formula  symmetry  system  experiment  theory  remark  result
HfNi2Ge2  No. 139  -  -  SOGGA  doubtful: it includes the strain energy of another functional's geometry  formation energy from the elements -0.58 eV atom⁻¹
Ba2STe  No. 123  -  -  vdW-DF-C09  -  minimum optical phonon frequency ω_min at the Γ point (imaginary modes negative) 41.20 cm^-1
Zn4S2SeTe  No. 6  uniaxially strained by -0.8% along [100]  -  DFT (PBEsol)  -  minimum optical phonon frequency ω_min at the Γ point (imaginary modes negative) 45.14 cm^-1
NaGeAs  No. 186  -  -  r²SCANh  -  calculated bandgap 0.93 eV
Cu2Ge4SbAs5  No. 8  -  -  DFT (PBEsol)  -  longitudinal wave speed c_L in a polycrystal 4.449 km s⁻¹; transverse sound velocity v_t of the polycrystalline aggregate 2.375 km s⁻¹; Θ_D (elastic) 278.6 K
VTlCs2Se4  No. 121  uniaxially strained by -0.75% along [110]  -  HSE06 hybrid DFT  -  cell length a 8.662 Å; length of lattice vector c 7.828 Å; calculated density 4.733 g/cc; average nearest-neighbour interatomic distance 2.705 Å; shortest bond length from Se to its first coordination sphere 2.271 Å; maximum distance from Se to its first-shell neighbors 2.274 Å
Cd2Sn2SSe2Te  Pmm2  -  -  MS-B86bl  -  calculated bandgap 0.00 eV
CuTiHf  No. 107  uniaxially strained by +3% along [100]  -  DFT-LDA  -  density of states within about 0.2 eV of the Fermi energy 0.651 states/eV per atom; mean Fermi velocity ⟨v_F⟩ 3.200 10⁵ m/s
ZnMg3O4  No. 187  -  -  r2SCAN meta-GGA  -  cell volume per atom 11.0 A^3/atom
YLiTe2  No. 160  -  -  r²SCAN+D3(BJ)  -  formation energy from the elements -1.23 eV atom⁻¹
NiCoSc4Mg4  No. 65  -  -  r2SCAN meta-GGA  -  mean interatomic distance between nickel and its 8 nearest neighbouring atoms 2.722 Å
PtRh3  No. 139  -  -  r2SCAN meta-GGA  -  cell length a 3.834 Å; length of lattice vector c 7.675 Å; calculated density 14.83 g/cc; average nearest-neighbour interatomic distance 2.711 Å
GaLi2NaI4  No. 139  -  -  DFT (PBEsol)  -  hole effective mass (harmonic mean over directions) 0.249 m_0; modulus of rigidity (Hill average) 11.32 GPa; VRH Young's modulus 28.57 GPa; C11 45.44 GPa; C12 7.14 GPa; C13 7.58 GPa
RbCu2VS4  Ama2  -  band gap 1.45 eV (optical measurement)  HISS  -  calculated direct gap E_g,dir 2.658 eV
CeSnO4  P4/mmm  -3% biaxial strain in the (001) plane  -  rev-vdW-DF2  -  cell volume per atom 12.2 A^3/atom
Ni4CdSc  No. 216  -  -  WC  doubtful: it includes the strain energy of another functional's geometry  formation energy from the elements -0.40 eV atom⁻¹
Hg8S3SeTe4  P3m1  -  -  PET-OMat-S (machine-learned potential)  -  C44 9.94 GPa; Poisson's ratio (Hill) 0.362; longitudinal wave speed c_L in a polycrystal 2.729 km s⁻¹; transverse sound velocity v_t of the polycrystalline aggregate 1.271 km s⁻¹; Θ_D (elastic) 133.7 K
BeLiSb  No. 216  -  -  MS0  -  formation energy from the elements -0.20 eV atom⁻¹
CaMgS2  Cmcm  -  -  DFT (PBEsol)  -  electron effective mass m* 0.56 m_0
AuCu2Ir6Ta3  No. 71  -  -  DFT (PBEsol)  -  formation energy from the elements -0.39 eV atom⁻¹
Ti2Hg3Cs2S8  No. 2  -  -  r²SCAN+rVV10  -  calculated bandgap 2.05 eV
CaAu2GeS2Se2  C2  -  -  MACE-MPA-0 (machine-learned potential)  -  minimum optical phonon frequency ω_min at the Γ point (imaginary modes negative) 30.75 cm^-1
Mo3V  No. 225  -  -  RPA@r²SCAN  -  formation energy from the elements -0.10 eV atom⁻¹
CuSc3O6  No. 2  +3% isotropic strain within the (010) plane  -  r2SCAN meta-GGA  -  cell length a 3.357 Å; cell parameter along the b axis 5.055 Å; length of lattice vector c 6.804 Å; calculated density 4.332 g/cc; average nearest-neighbour interatomic distance 1.957 Å; shortest bond length from Sc to its first coordination sphere 2.054 Å